Calculated properties

MS2 predicts that YAP (AlYO3) has an elastic stiffness coefficient c33 of 382 GPa, an elastic stiffness coefficient c44 of 144 GPa and an elastic stiffness coefficient c66 of 166 GPa. As measured, Rb2O (Fm-3m) has a = 6.74 Å (fluorite, X-ray diffraction). hybrid DFT (HSE06) predicts that antifluorite Rb2O (space group #225) has a unit-cell parameter a of 6.777 angstrom. Measurements on VSi2 (P6422) find a volume of 12.82 Å³/atom (diffraction). MACE-MPA-0 (a learned potential that was trained on PBE), at its own relaxed structure and not DFT's gives C40 VSi2 (space group P6422) a cell volume per atom of 12.6 Å^3/atom. Experiment gives CoSe2 (Pa-3) a volume of 16.76 Å³/atom (diffraction). DFT-PBEsol predicts that cubic CoSe2 has a cell volume per atom of 15.7 Å^3/atom. Experimentally, Sb2S3 (Pnma) has a bulk modulus of 27.2 GPa (300 K, synchrotron powder XRD). DFT (r2SCAN) gives stibnite Sb2S3 (space group #62) a bulk modulus B of 22 GPa. In experiments on CdGeAs2 (I-42d), a = 5.942 Å (chalcopyrite, X-ray diffraction). B3LYP gives chalcopyrite CdGeAs2 a unit-cell parameter a of 6.076 angstrom and a lattice constant c of 11.541 angstrom. In experiments on ZnCu (Pm-3m), the bulk modulus is 116 GPa. revPBE+D3 gives beta-brass (ZnCu) a bulk modulus B of 145 GPa. vdW-DF2, Reuss's bound, as under hydrostatic pressure predicts that ReB4 (space group P63/mmc) has a bulk modulus B of 269 GPa. r2SCAN0 predicts that pyrite-type NiSe2 has a computed smallest valence-to-conduction band separation at the same k-point of 3.01 eV. r2SCAN with independent particles and HSE06's gap gives CuN3 (space group I41/a) (on the r2SCAN structure) a high-frequency dielectric constant ε_∞ of 5.49. As measured, Sc2ZnS4 (Fd-3m) has a = 10.481 Å (cubic spinel, powder X-ray diffraction). revPBE+D3 gives Sc2ZnS4 (space group #227) a unit-cell parameter a of 10.366 angstrom. In the lab, Sn3ZnCs2Se8 (P212121) shows a volume of 32.44 Å³/atom (293 K, diffraction). DFT-PBEsol predicts that Sn3ZnCs2Se8 (space group #19) has a cell volume per atom of 32.1 Å^3/atom. In the lab, VBiO4 (phase not stated) shows a refractive index of 2.45 (at 670 nm, mean index). DFT-PBEsol gives tetragonal scheelite VBiO4 (space group #88) (remark: of the electrons alone, at long wavelengths) a refractive index (RI) of 2.68 and an optical birefringence of 0.224. In experiments on MnF2 (P42/mnm), the C33 is 165.3 GPa (295 K, average of earlier room-temperature measurements), the C44 is 30.9 GPa (295 K, average of earlier room-temperature measurements) and the C66 is 69.7 GPa (295 K, average of earlier room-temperature measurements). HSE06+D3 gives rutile MnF2 (space group #136) (remark: D3 may have made this false) an elastic stiffness coefficient c33 of 172 GPa, an elastic stiffness coefficient c44 of 29.8 GPa and an elastic stiffness coefficient c66 of 75.6 GPa. Experimentally, KIO4 (I41/a) has a volume of 17.49 Å³/atom (diffraction). r2SCAN+D4 predicts that scheelite-type KIO4 has a cell volume per atom of 16.8 Å^3/atom. Measurements on KClO3 (P21/m) find a volume of 17.05 Å³/atom (diffraction). vdW-DF2 predicts that monoclinic KClO3 has a cell volume per atom of 17.9 Å^3/atom. In the lab, WSi2 (I4/mmm) shows a formation enthalpy of -22.168 kcal/mol (298 K). RPBE predicts that tetragonal WSi2 (space group I4/mmm) has a ΔH_f of -0.30 eV per atom. LAK gives AlTa2C MAX phase (space group #194) a ΔH_f of -0.56 eV per atom. B3LYP gives spinel Cr2CdO4 a computed VBM–CBM gap of 4.12 eV. Experimentally, USi2 (I41/amd) has a = 3.922, c = 14.154 Å (diffraction). LAK gives alpha-USi2 a unit-cell parameter a of 4.032 angstrom and a lattice constant c of 14.069 angstrom. Experiment gives Na3Sb (P63/mmc) a band gap of 1.1 eV (hexagonal, Na3As type, n-type). QSGW with the vertex gives hexagonal Na3Sb (space group #194) (geometry from r2SCAN plus rVV10 nonlocal correlation) a computed VBM–CBM gap of 1.62 eV. In experiments on NbCsB2O6 (Pmn21), the volume is 14.58 Å³/atom (diffraction). hybrid DFT (HSE06) gives NbCsB2O6 (space group #31) a cell volume per atom of 14.9 Å^3/atom. In the lab, Mo (Im-3m) shows a volume of 15.59 Å³/atom (diffraction). r2SCAN+rVV10 gives Mo (space group Im-3m) a cell volume per atom of 15.5 Å^3/atom. Measurements on CsSnCl3 (Pm-3m) find a band gap of 2.83 eV (cubic perovskite, powder, 300 K, UV-visible diffuse reflectance). vdW-DF2 gives cubic CsSnCl3 (space group Pm-3m) a computed VBM–CBM gap of 1.39 eV. Experiment gives Ga5Y3O12 (Ia-3d) an electronic permittivity of 3.72 (garnet). HSE06+D3 gives yttrium gallium garnet (Ga5Y3O12) a high-frequency dielectric constant ε_∞ of 3.65. vdW-DF2 predicts that hauerite (MnS2) (space group Pa-3) (remark: in its own antiferromagnetic order) has a net magnetization of 0.00 Bohr magnetons per atom. LAK predicts that In3CuK2Se6 (space group #15) has a unit-cell parameter a of 11.727 angstrom, a b lattice parameter of 11.741 angstrom, a lattice constant c of 21.415 angstrom and a β of 97.98 degrees. LAK gives LuPrSe3 (space group #63) a ΔH_f of -2.06 eV per atom. Experiment gives Pt3Ta (P21/m) a volume of 15.35 Å³/atom (diffraction). PET-MAD (a learned potential that was trained on r2SCAN), at its own relaxed structure and not DFT's predicts that Pt3Ta (space group #11) has a cell volume per atom of 15.6 Å^3/atom. hybrid DFT (HSE06) gives B20 CoSi a cell volume per atom of 11.0 Å^3/atom. DFT (r2SCAN) predicts that spinel Cr2MnS4 (space group #227) has a speed of sound for longitudinal waves of 6.10 km/s, a speed of sound (shear) of 3.16 km/s and a θ_D of 398 K. Experiment gives CdCeCsSe3 (Cmcm) a band gap of 2.4 eV (orthorhombic). hybrid DFT (HSE06) predicts that CdCeCsSe3 (space group #63) (geometry from r2SCAN plus rVV10 nonlocal correlation) has a computed smallest valence-to-conduction band separation at the same k-point of 3.11 eV.